When ZrTe$_{3}$ [P2$_{1}$/m] is calculated with r²SCAN+rVV10, the volume is 30 Å³ per atom. Experiment gives ZrTe3 (P21/m) a volume of 28.95 Å³/atom (293 K, diffraction).
When Li2TiWF12 (lithium titanium tungsten fluoride) [R-3m, rhombohedral] (biaxially strained by +1.5% in the (0001) plane) is calculated with PET-MAD-S 1.6+D3(BJ) (machine-learned potential), the volume is 16 Å³ per atom.